Task: estimate the GFN1-xTB (tight binding) result for GaAs.
Answer: volume 24.1 Å³/atom
Measurements on GaAs (F-43m) find a volume of 22.59 Å³/atom (diffraction).

Task: estimate the PET-OMat-S (machine-learned potential) result for CoNiCu4 (space group P2/m, #10).
Answer: volume 11.4 Å³/atom